| Formula | Symmetry | System | experimental value | Method | Remark | Calculated VBM–CBM gap [eV] |
|---|---|---|---|---|---|---|
| TaW4 | No. 166 | (11-20) biaxial strain, ε = -1% | - | OFR2 | - | 0.00 |
| Nb2Ni4Al3Ge3 | I4/mmm | at 20 GPa | - | HISS | - | 0.00 |
| TiNbGaC | P-3m1 | - | - | DFT-HSE06 | - | 0.00 |
| HfTiN | P3m1 | - | - | DFT (LDA) | - | 0.00 |
| β-Cu2HgI4 | I-42m | +3% uniaxial strain along [001], other dimensions held | Cu2HgI4 (I-42m): band gap 1.96 eV (film, optical measurement) | RS-DDH | - | 2.05 |
| FeMn4 | I4/m | - | - | HISS | not the ground state; doubtful | 0.00 |
| ordered AlAs0.5Sb0.5 | No. 115 | ε_[110] = -0.5%, uniaxial | - | DFT-PBEsol | - | 0.61 |
| BiBr6CsSr | No. 149 | - | - | CAM-B3LYP | - | 7.13 |
| TaIrGe | F-43m | +1% biaxial strain in the (110) plane | unstrained TaIrGe (cubic half-Heusler (LiAlSi-type), F-43m): band gap 1.64 eV (ceramic, 300 K, UV-vis diffuse reflectance) | PBEsol+SOC | - | 0.73 |
| CaP2Zn2 | No. 164 | ε_[11-20] = +4.5%, uniaxial | - | optB88-vdW | - | 0.45 |
| InO7Si2Y | No. 5 | - | - | DFT-HSE06 | - | 5.51 |
| HfPbPd | No. 216 | - | - | PBEsol+DMFT | - | 0.20 |
| m-hafnia | - | (010) biaxial strain, ε = +2% | unstrained HfO2 (monoclinic, P21/c): band gap 5.8 eV | DFT-r2SCAN | - | 4.70 |
| lutetium tantalate | No. 12 | - | - | SOGGA11 | - | 4.12 |
| CuAu-type In0.5Ga0.5P | - | uniaxial ε_[001] = +1%, ε⊥ = 0 | unstrained In0.5Ga0.5P (alloy, F-43m): band gap 1.9 eV (295 K) | DFT-PBEsol | - | 0.82 |
| AsBeNa | No. 129 | - | - | DFT-HSE06 | - | 2.00 |